ordered Sn₀.₂Si₀.₈C (P3m1, trigonal)
functional: GLLB-SC
direction-averaged hole mass mh (harmonic mean): 0.601 m_e

ordered Sc₀.₇₅Al₀.₂₅N (Cmmm, orthorhombic), under biaxial strain of -0.8% in the (001) plane
functional: RPBE
atomic volume: 10.9 A^3/atom

Ta₃AlC₂ MAX phase, under biaxial strain of +2% in the (0001) plane
functional: WC
DOS within ~0.4 eV of EF: 0.268 states/eV per atom

NbW2Mo (Cmm2), -3% biaxial strain in the (010) plane
functional: PBE
DOS within ~0.2 eV of EF: 0.436 states/eV per atom
average band velocity magnitude at EF: 7.527 10⁵ m/s

BaSb₂ (C2/m, monoclinic)
functional: PBEsol
atomic volume: 35.5 A^3/atom
lab value: BaSb2 (P21/m): volume 35.13 Å³/atom (diffraction)

Tl2Ga2SeTe3 (Fmm2)
functional: PBE
formation energy per atom: -0.41 eV/atom

ordered Mg₀.₅Zn₀.₅O (Pmn2₁, orthorhombic), +3% [001] uniaxial strain, lateral dimensions fixed
functional: PBE
calculated Eg: 1.69 eV
lab value: Mg0.5Zn0.5O (alloy): band gap 4.5 eV (film)

ReBC (P63mc)
functional: PBE
DOS within ~0.2 eV of EF: 0.247 states/eV per atom

SnGe₂N₄ (Imma, orthorhombic), under biaxial strain of +1% in the (001) plane
functional: PBE
direction-averaged hole mass mh (harmonic mean): 0.708 m_e

sodium azide (NaN₃) (C2/m, monoclinic), external pressure of 6 GPa
functional: PBEsol
calculated minimum vertical band gap: 4.588 eV

Ti2Si3C5 (R3m), +1.6% uniaxial strain along [1-100]
functional: r2SCAN
electron effective mass: 0.76 m_e

rhombohedral potassium niobate (R3m, rhombohedral), uniaxially strained by -1% along [11-20]
functional: HSE06@PBE
calculated Eg: 3.80 eV